First-principles data

Po2S3 (Pnma, orthorhombic) by r2SCAN => computed band gap 0.00 eV
NbPS (Immm) by HSE06 => computed band gap 0.00 eV [lab value: band gap 0 eV (a metal, no gap)]
U3ZrN4S2 (P-3m1, trigonal) by r2SCAN => computed band gap 0.00 eV
Mg3Mn2VO6 (C2) by r2SCAN+U => computed band gap 1.78 eV